AuHoNi4 in F-43m
functional: PBEsol
a-axis lattice constant: 6.854 angstrom
observed: a = 6.999 Å (MgSnCu4 type, X-ray powder diffraction)

N4Nb2VZr in Pmm2, antimony-on-niobium substitution (site 1 of 2), 25% Sb
functional: r2SCAN
a-axis lattice constant: 3.005 angstrom
b-axis length: 5.597 angstrom
lattice constant c: 5.176 angstrom
⟨d⟩ from the doped site to its 6 NNs: 2.412 angstrom
atomic volume change ΔΩ/Ω_0: 3.532 %

Ba2IrO4 in I4/mmm
functional: r2SCAN
a-axis lattice constant: 4.010 angstrom
lattice constant c: 13.36 angstrom
observed: a = 4.03, c = 13.333 Å (K2NiF4-type layered perovskite, tetragonal)

chalcopyrite AlCuSe2 in I-42d, scandium-on-copper substitution, 1 in 8
functional: r2SCAN
a-axis lattice constant: 5.650 angstrom
lattice constant c: 11.12 angstrom
⟨d⟩ from the doped site to its 4 NNs: 2.626 angstrom
atomic volume change ΔΩ/Ω_0: 2.675 %